1. Nb4S5Se3 (P3m1), +3% biaxial strain in the (0001) plane, other dimensions held: PBE+D3(BJ) strain energy Es 22.81 meV/atom, ⟨σ∥⟩ (tension positive) 6.021 GPa
2. tetragonal CeRu2Si2 (I4/mmm), (100) in-plane biaxial strain of -3%, no out-of-plane cell relaxation: DFT-PBEsol average distance from each atom to its closest neighbor 2.473 Å, shortest Ru–X distance (X in the first shell) 2.329 Å, maximum first-shell Ru–neighbour separation r_max 2.348 Å
3. AgInCl4 (C2/m), -1.5% biaxial strain in the (100) plane: PBE+D3(BJ) maximum first-shell In–neighbour separation r_max 2.598 Å, strain perpendicular to the (100) plane 1.204 %
4. orthorhombic YSc2In2N5 (Immm): DFT-PBEsol hole conductivity effective mass (directional harmonic mean) 0.468 mₑ
5. zinc-blende CdTe: GW (G₀W₀@PBE) computed smallest valence-to-conduction band gap at the same k-point 1.518 eV; vs experiment: band gap 1.56 eV (zincblende, 300 K)
6. rhombohedral InScO3 (R3c), P = 15 GPa: CHGNet 0.3.0 (machine-learned potential) cell volume per atom 11.6 Å^3/atom
7. wurtzite CdS, strained +2.25% in shear between [11-20] and [0001]: DFT-r2SCAN hole conductivity effective mass (directional harmonic mean) 0.411 mₑ, strain energy Es 0.590 meV/atom, shear stress component 0.330 GPa; vs experiment: unstrained CdS (P63mc): hole mass 0.8 m_e (300 K)
8. tetragonal BaCaTi2O6 (P4/mmm), (001) biaxial strain, ε = +1.5%: DFT-PBEsol cell volume per atom 12.3 Å^3/atom
9. trigonal PdReTe4 (P-3m1), P = 3 GPa: rev-vdW-DF2 cell length a 3.906 Å, unit cell dimension c 10.92 Å, D_calc 9.242 g cm⁻³, average distance from each atom to its closest neighbor 2.683 Å, shortest Te–X distance (X in the first shell) 2.669 Å, maximum first-shell Te–neighbour separation r_max 2.697 Å
10. orthorhombic PdAuSn8 (C222), (010) biaxial strain, ε = +0.8%: DFT-PBEsol maximum first-shell Sn–neighbour separation r_max 3.041 Å, strain perpendicular to the (010) plane -0.781 %
11. cubic W2Ni (Fm-3m): SevenNet-l3i5 (machine-learned potential) second-order elastic constant C11 203.2 GPa, second-order elastic constant C12 240.5 GPa, second-order elastic constant C44 11.95 GPa
12. rhombohedral Al3Ga3WO12 (R3): DFT (LDA) cell volume per atom 9.3 Å^3/atom
13. LiNbO3-type NiTiO3: DFT-PBE (remark: doubtful: it includes the strain energy of another functional's geometry) E_form -2.06 eV per atom; vs experiment: NiTiO3 (R-3): formation enthalpy -1202 kJ/mol (298 K, Kubaschewski's thermochemical tables)
14. monoclinic HfGeSi2O8 (P2/m): SCAN hole conductivity effective mass (directional harmonic mean) 1.559 mₑ
15. trigonal RuCoNiSi6 (P3m1), (0001) in-plane biaxial strain of +3%, no out-of-plane cell relaxation: DFT-PBEsol average distance from each atom to its closest neighbor 2.359 Å, shortest Co–X distance (X in the first shell) 2.285 Å, maximum first-shell Co–neighbour separation r_max 2.400 Å
16. hexagonal PbHfSi3O9 (P-6c2): SCAN (remark: doubtful: it includes the strain energy of another functional's geometry) E_form -3.02 eV per atom
17. trigonal NbMoS3Se (P3m1), P = 3 GPa: optB88-vdW electronic density of states near the Fermi level (within about 0.4 eV) 0.366 states/eV per atom
18. orthorhombic BaSrZr2O6 (Amm2): DFT-PBE (remark: doubtful) hole conductivity effective mass (directional harmonic mean) 1.305 mₑ
19. Li2MgMnF7 (Ima2): PBE+U cell length a 10.49 Å, b-axis lattice constant 6.992 Å, unit cell dimension c 7.385 Å
20. CuAl2-type CrSb2, magnetic moments reversed on every other (001) plane: DFT-PBEsol magnetic moment per atom 0.00 μ_B/atom; vs experiment: CrSb2 (I4/mcm): saturation moment per atom 0.4 μB (saturation moment)
21. PbSnO2, sheet: DFT-HSE06 (remark: doubtful) E_vac − E_CBM 3.01 eV
22. Ru4GeSi3 (Pm): DFT-PBEsol cell volume per atom 13.6 Å^3/atom
23. orthorhombic NaLiB2Br8 (Amm2): PET-MAD-S 1.6 (machine-learned potential) lowest optical-branch frequency at the BZ center (negative for an imaginary mode) -39.10 cm-1
24. alpha-quartz SiO2, (0001) biaxial strain, ε = -1.2%: DFT-r2SCAN computed Eg 6.67 eV; vs experiment: unstrained SiO2 (P3221): optical gap 9.65 eV (low-loss EELS onset)
25. B2 RbBr: DFT-PBE cell volume per atom 36.9 Å^3/atom; vs experiment: RbBr (Fm-3m): volume 40.65 Å³/atom (diffraction)
26. Ti4NbN5 (R-3m), +1.5% uniaxial strain along [0001]: DFT (LDA) cell length a 2.960 Å, unit cell dimension c 37.23 Å, D_calc 6.250 g cm⁻³, average distance from each atom to its closest neighbor 2.101 Å, shortest Ti–X distance (X in the first shell) 2.084 Å, maximum first-shell Ti–neighbour separation r_max 2.099 Å
27. cubic AuSb2 (Fm-3m): MACE-MPA-0 (machine-learned potential) second-order elastic constant C11 83.80 GPa, second-order elastic constant C12 68.17 GPa, second-order elastic constant C44 -8.66 GPa
28. trigonal Si3Ge2Sn (P3m1), (0001) biaxial strain, ε = +0.5%: GW (G₀W₀@PBE) computed smallest valence-to-conduction band gap at the same k-point 0.566 eV
29. orthorhombic ZrTa3Si4 (Pmm2): PET-OMAD-S (machine-learned potential) VRH shear modulus G 67.14 GPa, Young's modulus E in the Hill approximation 177.2 GPa, Poisson's ratio νH in the Hill approximation 0.320, longitudinal wave speed cL in a polycrystal 5.146 km/s, aggregate shear-wave velocity VS 2.649 km/s, Debye temperature derived from elastic moduli 349.1 K
30. tetragonal Co2PdPtCu4 (P4mm), P = 10 GPa: LAK electronic density of states near the Fermi level (within about 0.2 eV) 0.482 states/eV per atom, spin polarisation in the vicinity of the Fermi level -40.80 %, maximum atom-resolved spin moment 2.075 μ_B
31. trigonal TiTaN2 (P3m1), (0001) biaxial strain, ε = +1.6%: PET-MAD-S 1.6 (machine-learned potential) strain energy Es 5.795 meV/atom, ⟨σ∥⟩ (tension positive) 4.521 GPa
32. orthorhombic WTeO3Se3 (Cmm2), P = 4 GPa: DFT-PBE electronic density of states near the Fermi level (within about 0.2 eV) 0.470 states/eV per atom